Calculated properties

When MnHf4(PO4)6 (space group R-3) is calculated with r2SCAN+U, the rms displacement along one axis at 298 K (Mn) is 0.113 Å, the rms displacement along one axis at 298 K (Hf) is 0.067 Å, the rms displacement along one axis at 298 K (P) is 0.072 Å and the rms displacement along one axis at 298 K (O) is 0.107 Å. When hexagonal zirconium(II) oxide (space group P-62m) is calculated with HSE06+SOC, the undoped Seebeck coefficient (300 K) is -10 μV/K, the undoped Seebeck coefficient (600 K) is -22 μV/K and the undoped Seebeck coefficient (900 K) is -26 μV/K. We ran r2SCAN+rVV10 on Cd2ZnSe2S (space group Cmc21) and found that its rms displacement at 298 K (Se, a) is 0.111 Å, its rms displacement at 298 K (Se, b) is 0.118 Å, its rms displacement at 298 K (Se, c) is 0.124 Å, its rms displacement at 298 K (S, a) is 0.117 Å, its rms displacement at 298 K (S, b) is 0.108 Å and its rms displacement at 298 K (S, c) is 0.107 Å. When AlVW2O8 (space group P2/c) (at 600 K) is calculated with r2SCAN+U, the frequency below which heat is carried (50%) is 69 cm-1 and the frequency below which heat is carried (90%) is 242 cm-1. When AlPO4 (aluminum orthophosphate) (space group I-4) is calculated with r2SCAN meta-GGA, the largest longitudinal e is 0.22 C/m², the largest longitudinal d is 4.2 pC/N, the largest shear d is 9.5 pC/N, the size of hydrostatic d is 0.0 pC/N, the largest longitudinal g is 124 mV m/N and the largest thickness coupling k2 is 2.5 %. We ran r2SCAN+SOC on free carriers (electrons) in Li2BaMg2Ge2 (space group R-3m) (remark: The undoped crystal's own electrons and holes change the coefficient by 10 μV/K or more up to 10²⁰ per cm³ at 300 K, up to 10²⁰ at 600 K and up to 10²⁰ at 900 K, and the second set's often at heavier doping and lower temperature too. Those values hang on the overlap, and on giving electrons and holes the same relaxation time. r2SCAN can close a real gap. HSE06 gives these bands no gap) and found that its Seebeck coefficient at 900 K (doping 1e+18 per cm³) is -38 μV/K, its Seebeck coefficient at 900 K (doping 1e+19 per cm³) is -41 μV/K, its Seebeck coefficient at 900 K (doping 1e+20 per cm³) is -66 μV/K and its Seebeck coefficient at 900 K (doping 1e+21 per cm³) is -81 μV/K. We ran r2SCAN meta-GGA on the As 3d photoelectron line of ordered AlSb0.25As0.75 (space group P-43m) (reference: arsenic, in space group 166) and found that its binding energy from the valence band top is 40.12 eV, its binding energy shift is -1.58 eV, its initial state part of the shift is -2.09 eV and its screening part of the shift is 0.51 eV. We ran r2SCAN meta-GGA on TaB2 (space group I41/amd) and found that its plasma energy is 8.9 eV, its root mean square Fermi speed is 0.97 ×10⁶ m/s, its states of both spins at Fermi level is 0.29 per eV per atom, its electron phonon coupling lambda is 0.77, its transport electron phonon coupling is 0.76 and its phonon energy below which half of the transport coupling lies is 19 meV. We ran r2SCAN+rVV10 on Ba2ZnSnS5 (space group Cmc21) (at 600 K) and found that its lattice thermal conductivity is 0.85 W/(m K), its isotopically pure lattice thermal conductivity is 0.86 W/(m K), its lattice thermal conductivity in 100 nm grains is 0.72 W/(m K), its lattice thermal diffusivity is 0.53 mm²/s, its isochoric heat capacity is 1.61 MJ/(m³ K) and its heat capacity weighted anharmonic linewidth percent of frequency is 7.5. We ran r2SCAN meta-GGA on YNiSi3 (space group Cmmm) and found that its plasma energy is 4.2 eV, its root mean square Fermi speed is 0.69 ×10⁶ m/s, its states of both spins at Fermi level is 0.23 per eV per atom, its electron phonon coupling lambda is 0.49, its transport electron phonon coupling is 0.51 and its phonon energy below which half of the transport coupling lies is 18 meV. Measurements on YNiSi3 (Cmmm) find an electron–phonon coupling constant of 0.43 (orthorhombic Cmmm, single crystal, by McMillan's formula, specific heat and Tc). When Sr2CaTe3 (space group Immm) is calculated with r2SCAN and r2SCAN+rVV10, the static dielectric constant is 10.8. We ran HSE06 hybrid DFT on ScInSnF6 (space group P3m1) and found that its electronic permittivity is 2.98, its refractive index is 1.73, its birefringence is 0.078, its reflectance below the gap is 0.071 and its electronic polarisability is 14.1 Å³ per formula unit. We ran r2SCAN+U on Y2MgMnO6 (space group P21/c) (T = 300 K) and found that its lattice thermal conductivity (a) is 7.1 W/(m K), its lattice thermal conductivity (b) is 7.0 W/(m K) and its lattice thermal conductivity (c) is 7.2 W/(m K). We ran r2SCAN meta-GGA on α-dysprosium sesquisulfide (T = 300 K) and found that its median free path (heat carriers) is 22 nm, its median speed (heat carriers) is 2.2 km/s and its median lifetime (heat carriers) is 8.5 ps. When hole transport in LaYCrN4 (space group P21/m) is calculated with HSE06+SOC, the Seebeck coefficient at 300 K (doping 1e+18 per cm³) is 609 μV/K, the Seebeck coefficient at 300 K (doping 1e+19 per cm³) is 411 μV/K, the Seebeck coefficient at 300 K (doping 1e+20 per cm³) is 218 μV/K and the Seebeck coefficient at 300 K (doping 1e+21 per cm³) is 65 μV/K. When LaFeAsO (lanthanum iron oxyarsenide) (space group P4/nmm) is calculated with r2SCAN meta-GGA (remark: without LO-TO splitting), the highest zone-center phonon is 449 cm⁻¹. Experimentally, it has a highest zone-centre phonon of 438 cm⁻¹ (powder, far-infrared reflectivity). When BaRhF5 (space group P212121) is calculated with r2SCAN meta-GGA (remark: without LO-TO splitting), the highest zone-center phonon is 595 cm⁻¹. We ran r2SCAN meta-GGA on EuIr2P2 (space group P3221) (T = 600 K) and found that its frequency below which heat is carried (50%) is 46 cm-1 and its frequency below which heat is carried (90%) is 99 cm-1. We ran r2SCAN meta-GGA on BaBiPtO6 (space group P312) and found that its mean phonon frequency is 307 cm-1, its Debye temperature of the mean phonon frequency is 589 K, its widest phonon gap is 54 cm-1, its zero point energy is 57.1 meV/atom and its isochoric specific heat at 298 K is 0.283 J/(g K). We ran r2SCAN meta-GGA on Al2(SeO3)3 (aluminium selenite) (space group P63/m) (T = 300 K) and found that its median speed (heat carriers along the worst direction) is 1.8 km/s and its median lifetime (heat carriers along the worst direction) is 25 ps. When Mn4P6ON12 (space group I-43m) is calculated with r2SCAN meta-GGA, the magnetic moment is 0.00 μB per atom. We ran r2SCAN+U on Ba2MnTiO6 (space group R-3m) (at 600 K) and found that its frequency below which heat is carried (50%) is 63 cm-1 and its frequency below which heat is carried (90%) is 278 cm-1. We ran r2SCAN+rVV10 on GePO3F (space group P21/c) and found that its mean on site force constant (Ge) is 196 N/m, its mean on site force constant (P) is 1042 N/m, its mean on site force constant (O) is 356 N/m and its mean on site force constant (F) is 242 N/m. We ran r2SCAN+rVV10 on γ-indium sesquiselenide (space group P61) (T = 600 K) and found that its frequency below which heat is carried in 100 nm grains (50%) is 22 cm-1 and its frequency below which heat is carried in 100 nm grains (90%) is 46 cm-1.